Simulation summary

Task: estimate the r2SCAN meta-GGA result for olivine-type Ca₂SiS₄.
Answer: volume 24.7 Å³ per atom

Q: What does r2SCAN meta-GGA give for triclinic ScSb₅O₁₄ (P1̄)?
A: The volume is 11.6 Å³ per atom.

Q: What does r2SCAN meta-GGA give for Nb2MoReAu2 (P4mm)?
A: The volume is 16.8 Å³ per atom.

Task: estimate the r2SCAN+rVV10 result for PdGaGeIrTe2 (P21/c).
Answer: volume 20.4 Å³ per atom

Task: estimate the r2SCAN meta-GGA result for monoclinic CsLi₂Al₃O₆ (P2₁/m) (NSP calculation).
Answer: volume 11.5 Å³ per atom

Task: estimate the r2SCAN meta-GGA result for tetragonal Rh₅AgSn₂ (I4₁/amd).
Answer: volume 15.5 Å³ per atom

Q: What does r2SCAN meta-GGA give for orthorhombic ThCo₃ (Cmcm)?
A: The volume is 16.1 Å³ per atom.

Task: estimate the r2SCAN+U+rVV10 result for orthorhombic CsMoTcO₇ (Pmn2₁).
Answer: volume 15.6 Å³ per atom

Q: What does r2SCAN meta-GGA give for rhombohedral CoNi₄Cu₁₁ (R3m)?
A: The volume is 11.2 Å³ per atom.

Task: estimate the DFT (PBEsol) result for cubic MgRhIn (F4̄3m).
Answer: volume 20.0 Å³ per atom

Task: estimate the DFT-LDA result for trigonal Hf₃AlC₂ (P3̄m1).
Answer: volume 14.1 Å³ per atom

Task: estimate the r2SCAN+rVV10 result for monoclinic TiNb₂S₉ (P2₁/m).
Answer: volume 18.9 Å³ per atom

Task: estimate the r2SCAN+rVV10 result for Cu2MgTiTe4 (P-42m).
Answer: volume 28.6 Å³ per atom

Task: estimate the r2SCAN meta-GGA result for orthorhombic Pt₄AlSnGe₂ (Cmc2₁).
Answer: volume 17.0 Å³ per atom

Q: What does r2SCAN meta-GGA give for tetragonal Sr₃Ta₅O₁₅ (P4/mbm)?
A: The volume is 13.3 Å³ per atom.

Experimentally, SiO2 (P3221) has a volume of 12.56 Å³/atom (diffraction).
Task: estimate the r2SCAN meta-GGA result for tetragonal SiO₂ (I4̄2d).
Answer: volume 11.1 Å³ per atom

Q: What does r2SCAN meta-GGA give for cubic SrLaAlGeO₆ (F4̄3m)?
A: The volume is 11.0 Å³ per atom.

Q: What does r2SCAN meta-GGA give for Al4Si33C36 (P3m1) (no spin)?
A: The volume is 10.4 Å³ per atom.

Q: What does DFT (PBEsol) give for tetragonal Zr₂O₃ (P4̄m2)?
A: The volume is 11.1 Å³ per atom.

Q: What does r2SCAN+rVV10 give for orthorhombic NaLi₁₀Ca₄NbSi₄S₂₀ (I222)?
A: The volume is 19.5 Å³ per atom.

Q: What does DFT (PBEsol) give for orthorhombic InAlSiS₄ (I222)?
A: The volume is 24.3 Å³ per atom.

Task: estimate the r2SCAN meta-GGA result for Mg7Nb18O36 (Pm).
Answer: volume 11.6 Å³ per atom

Q: What does r2SCAN meta-GGA give for monoclinic K₈Zn₁₁GeS₁₆ (C2)?
A: The volume is 23.2 Å³ per atom.

Task: estimate the r2SCAN+rVV10 result for CuSbAs2 (P-4m2).
Answer: volume 23.8 Å³ per atom

Q: What does r2SCAN meta-GGA give for tetragonal CuReO₄ (I4̄)?
A: The volume is 22.8 Å³ per atom.

Q: What does r2SCAN+rVV10 give for triclinic Ca₄PrTb₃Al₄Te₁₆ (P1)?
A: The volume is 35.4 Å³ per atom.

Q: What does r2SCAN meta-GGA give for tetragonal NaCa₁₂Sn₄SbTe₁₈ (P4mm)?
A: The volume is 32.6 Å³ per atom.

Q: What does r2SCANh give for monoclinic Cs₈Sn₇PoI₈O₄₈ (C2)?
A: The volume is 18.6 Å³ per atom.

In experiments on VS (Pnma), the volume is 14.11 Å³/atom (diffraction).
Task: estimate the BEEF-vdW result for MnP-type VS.
Answer: volume 13.9 Å³ per atom

Task: estimate the r2SCAN+U+rVV10 result for triclinic V₂W₂O₁₁ (P1̄) (NSP calculation).
Answer: volume 12.8 Å³ per atom

As measured, SiS2 (I-42d) has a volume of 21.34 Å³/atom (diffraction).
Task: estimate the r2SCAN+D4 result for CdI2-type SiS₂ (P3̄m1).
Answer: volume 18.3 Å³ per atom

Q: What does r2SCAN meta-GGA give for hexagonal Ni₃N (P6₃22)?
A: The volume is 9.6 Å³ per atom.